- MnAu<sub>2</sub> [Immm, No. 71]: DFT-PBEsol density of states within about 0.2 eV of the Fermi level 0.312 states/eV per atom, mean Fermi velocity 8.073 10⁵ m/s, spin polarisation near the Fermi level -0.34 %, largest spin moment on one atom 3.866 μB; vs experimental value: MnAu2 (I4/mmm): ordered moment 3.5 μB (for Mn)
- InGaN2 [P3m1], -3% uniaxial strain along [0001], other dimensions held: PET-OMAD-S (machine-learned potential) energy relative to the unstrained cell 11.59 meV/atom, uniaxial stress, positive in tension -9.296 GPa
- CdZn4Se4Te [Imm2], at 0.5 GPa: MACE-MPA-0+D3(BJ) (machine-learned potential) volume 24.8 Å³ per atom
- La<sub>5</sub>ScIn<sub>2</sub>N<sub>2</sub> [I4/mmm, No. 139]: TM (remark: doubtful: the cell and its end members may not have kept one structure) energy of mixing from Sc3InN and La3InN in the Pm-3m structure 37.83 meV/atom
- Cu3Au-type NbIr<sub>3</sub>: OFR2 volume 14.7 Å³ per atom; vs experimental value: volume 14.72 Å³/atom (diffraction)
- K<sub>2</sub>LiIrCl<sub>6</sub> [I4/m, No. 87]: hybrid DFT (HSE06) (remark: doubtful) electron effective mass 1.08 electron masses
- Cs₃RbK₂Au₃Cl₃ [Cm]: SCAN+rVV10 volume 38.6 Å³ per atom
- SrCaPtZn [F-43m]: PET-MAD-S 1.6 (machine-learned potential) bulk modulus 49 GPa
- In<sub>5</sub>GaP<sub>5</sub>Sb [Pmm2, No. 25]: PET-MAD-S 1.6 (machine-learned potential) shear modulus (Hill average) 29.45 GPa, Young's modulus (Hill average) 76.28 GPa, Poisson's ratio (Hill average) 0.295, Vickers hardness (empirical estimate) 4.447 GPa, longitudinal speed of sound in a polycrystal 4.555 km/s, transverse speed of sound in a polycrystal 2.456 km/s
- Zr<sub>2</sub>GaP [Cmcm, No. 63]: PET-OMat-S (machine-learned potential) lowest optical phonon at the zone centre (negative if imaginary) 76.78 cm⁻¹
- InAu<sub>2</sub>Sb [Pm, No. 6], -1.5% uniaxial strain parallel to [010]: HSEsol+SOC (remark: doubtful: it relaxed to a cell whose proportions differ from the given one's by over 8%) volume 20.9 Å³ per atom
- TaGaOCl₄ [#5]: r2SCAN+rVV10 calculated band gap 2.07 eV
- Al7N2P4As [R3m], on the lattice of Ga7N2P4As: DFT (r2SCAN) (remark: without LO-TO splitting) highest zone-center phonon 733 cm⁻¹
- D1a WNi<sub>4</sub>: DFT (r2SCAN) lattice constant a 5.684 Å, lattice constant c 3.515 Å, density 12.24 g/cm³, mean distance to the nearest neighbour 2.509 Å; vs experimental value: a = 5.73, c = 3.55 Å (body-centred tetragonal)
- rock-salt CdS [Fm-3m]: DFT (LDA) volume 19.5 Å³ per atom; vs experimental value: CdS (F-43m): volume 24.81 Å³/atom (diffraction)
- ordered VMo<sub>0.5</sub>W<sub>0.5</sub> [Pmmm, No. 47]: SevenNet-0 (machine-learned potential) volume 14.8 Å³ per atom